Hf3S4Te2 in P-3m1, neutral V_Te, 36-atom supercell, referenced to the pure elements
functional: DFT (LDA)
remark: doubtful: it includes the strain energy of another functional's geometry
defect formation energy: 3.00 eV

PtCu in I41/amd
functional: TM
density of states within about 0.2 eV of the Fermi energy: 0.840 states/eV per atom
⟨vF⟩: 2.643 10⁵ m/s

CsLiTlBi in R3m, neutral V_Tl, 32 atoms per supercell
functional: SG4
computed largest energy gap near the Fermi level: 0.429 eV
computed HOMO-LUMO gap: 0.000 eV

WRu2Al in Fm-3m
functional: PET-MAD-S 1.6 (machine-learned potential)
GH: 83.10 GPa
VRH Young's modulus: 221.9 GPa
single-crystal elastic constant C11: 311.4 GPa
single-crystal elastic constant C12: 180.5 GPa
single-crystal elastic constant C44: 97.49 GPa
Poisson's ratio (Voigt–Reuss–Hill average): 0.335

Ba2SrCaSeS3 in Pm
functional: DFT-HSE06
heat of formation: -2.27 eV/atom

ZrSe2 in Fd-3m
functional: GFN1-xTB (tight binding)
longitudinal acoustic velocity (polycrystalline average): 2.925 km s⁻¹
shear sound speed (polycrystalline): 1.641 km s⁻¹
Debye temperature derived from elastic moduli: 182.6 K

Cd4As5P3 in P1
functional: GLLB-SC
remark: doubtful
CBM effective mass: 0.24 mₑ

InAuSb2(11-20) in P3m1, 4.3-Å-thick slab
functional: DFT-r2SCAN
γ_surf: 0.37 J/m^2

Rb3RhF6 in P-1, Ti_Rh, sublattice concentration 1/4
functional: PBEsol+DMFT
max. long-lived d moment (PM state): 0.946 μ_B
maximum instantaneous local moment of a d shell: 1.111 μ_B

stannite Cu2ZnGeS4 in I-42m, Ca_Cu, sublattice concentration 1/10
functional: DFT-r2SCAN
substitutional energy: -1.54 eV

YNi4Ga2Al in R-3m, (10-10) surface, 3.5 Å film
functional: DFT-PBEsol
remark: doubtful
density of states within about 0.2 eV of the Fermi energy: 0.473 states/eV per atom

CsPb2F5 in I4/mmm, O_F (4-fold site), sublattice concentration 1/20
functional: DFT-r2SCAN
remark: doubtful: the moment doesn't fit the electron count, so bands are partly filled on this k-mesh
net spin magnetisation per cell: 0.778 μ_B
maximum local spin moment: 0.381 μ_B

Ti3Co4Zn in C2/m
functional: DFT-PBEsol
lattice parameter a: 7.108 Å
b lattice parameter: 4.102 Å
lattice parameter c: 7.127 Å
volumetric mass density: 7.537 g/cc
average nearest-neighbour interatomic distance: 2.468 Å
average bond length from Co to its 8 closest atoms: 2.518 Å

In2Al3Sb5 in Imm2
functional: SCAN+rVV10
CBM effective mass: 0.05 mₑ

La2Ni3Pd3Au in Cm
functional: DFT-HSE06
heat of formation: -0.57 eV/atom

MoNiB2 in P2_1/m, neutral H_i, 32 atoms per supercell
functional: BEEF-vdW
density of states within about 0.4 eV of the Fermi energy: 0.289 states/eV per atom

Au6Ag2Zn3(001) in C2/m, 10.3-Å-thick slab
functional: DFT-PBEsol
remark: doubtful: this method may have relaxed the cell to another structure than the given one
density of states within about 0.2 eV of the Fermi energy: 0.265 states/eV per atom

Ru2Ir3Zn in P4/mmm
functional: HSEsol
computed band-gap energy: 0.00 eV

Ba3SiCl2 in Immm
functional: DFT-r2SCAN
lattice parameter a: 4.802 Å
b lattice parameter: 6.561 Å
lattice parameter c: 13.89 Å

SiWO5 in C2/c, In_Si, sublattice concentration 1/4
functional: DFT-r2SCAN
net spin magnetisation per cell: 1 μ_B
maximum local spin moment: 0.086 μ_B

SnGe3S2Te2 in Cm
functional: DFT (LDA)
computed band-gap energy: 0.21 eV

MgHg2Te3 in Cc
functional: DFT-PBEsol
heat of formation: -0.36 eV/atom

MoAl4 in I4/m
functional: DFT-PBEsol
lowest zone-center optical phonon frequency (negative if imaginary): 200.2 cm^-1

WRu5 in P-62m
functional: MACE-MPA-0 (machine-learned potential)
remark: without LO-TO splitting
highest optical phonon frequency at Γ: 194 cm^-1

ZrTe2 in P6_3mc, Y_Zr, Y doping level: 12.5%
functional: TM
density of states within about 0.4 eV of the Fermi energy: 0.272 states/eV per atom

TbTiSi in P4/nmm, neutral Si_Ti, 24 atoms per supercell
functional: DFT-PBEsol
density of states within about 0.4 eV of the Fermi energy: 2.870 states/eV per atom
electron spin polarization in an energy window around EF: -66.82 %
net spin magnetisation per cell: 49.41 μ_B
maximum local spin moment: 6.051 μ_B

SrFeGa4 in Pmma, Al_Ga (4-fold site), sublattice concentration 1/16
functional: PET-OMat-S (machine-learned potential)
remark: doubtful: a label or description may not fit the structure that was computed
substitutional energy: -0.10 eV

WMo2S3Te3 in Cm, nanosheet, 2 layers thick
functional: r2SCAN+rVV10
computed band-gap energy: 0.00 eV

delafossite AgInO2
functional: HISS
computed largest energy gap near the Fermi level: 2.446 eV
computed HOMO-LUMO gap: 2.446 eV
observed: optical gap = 2.1 eV (from a Tauc plot, at an unstated temperature, by diffuse reflectance, on a powder)

NaSrGaF6 in P312, neutral O_i, 27-atom supercell, referenced to the pure elements
functional: r2SCAN+D4
defect formation energy: 2.44 eV

Ba2CuGa7 in P4mm, neutral Ba vacancy (next to 4 Cu and 12 Ga), 30-atom cell
functional: r2SCAN+SOC
density of states within about 0.4 eV of the Fermi energy: 0.372 states/eV per atom

tetragonal SrHfO3 in I4/mcm, Ti_Sr, sublattice concentration 1/8
functional: DFT-r2SCAN
substitutional energy: 3.94 eV